Computed values

We ran r²SCAN on VMnOsGe (space group F-43m) and found that its volume per atom is 14 A^3/atom. We ran r²SCAN on LaIrGe3 (space group I4mm) and found that its volume per atom is 20 A^3/atom. When Ba2BiRuO6 (space group R-3) is calculated with r²SCAN, the volume per atom is 15 A^3/atom. As measured, Ba2BiRuO6 (Cmcm) has a volume of 15.85 Å³/atom (293 K, diffraction). When NbMo2Si6 (space group #139) (ISPIN = 1) is calculated with r²SCAN, the volume per atom is 14 A^3/atom. We ran GGA-PBE on Bi2O(SO4)2 (space group #5) (ISPIN = 1) and found that its volume per atom is 16 A^3/atom. As measured, Bi2O(SO4)2 (P-1) has a volume of 13.49 Å³/atom (diffraction). We ran r²SCAN on Cs3LiPb4 (space group #115) and found that its volume per atom is 47 A^3/atom. We ran PBE0 on Cs2GeF6 (space group #225) and found that its volume per atom is 21 A^3/atom. Experiment gives Cs2GeF6 (Fm-3m) a volume of 20.18 Å³/atom (diffraction). We ran r2SCAN+U on LiCa3VO5 (space group #5) and found that its volume per atom is 12 A^3/atom.